DFT results

crystal  space group  case  method  volume per atom [Å³ per atom]  lab value
InPd4BiSb2  No. 9  -  PET-OMat-S (machine-learned potential)  21.5  -
VMnCoGe  No. 99  -  DFT (LDA)  11.3  -
C10H10F2CdN6O2  No. 2  -  rVV10  9.6  -
FeIn4  No. 229  -  DFT (r2SCAN)  22.5  -
V4Fe4Zn3Cu  No. 107  -  SevenNet-0 (machine-learned potential)  12.7  -
Pb3Sn2HgTe6  C2/m  -  MACE-MPA-0 (machine-learned potential)  33.5  -
BaTiSe3  P4mm  -  DFT (PBEsol)  25.0  -
Ba2SnPbO6  P4/mmm  -  DFT (PBEsol)  14.8  -
CaCu2O3  No. 59  -1% biaxial strain in the (001) plane  DFT (PBEsol)  12.0  -
B8 BaO  -  -3% biaxial strain in the (10-10) plane  hybrid DFT (HSE06)  19.7  -
AlSb  No. 166  at 4 GPa  DFT (r2SCAN)  21.3  AlSb (F-43m) at ambient pressure: volume 28.86 Å³/atom (diffraction)
ScNbMnFe  No. 129  -  MACE-MPA-0 (machine-learned potential)  15.1  -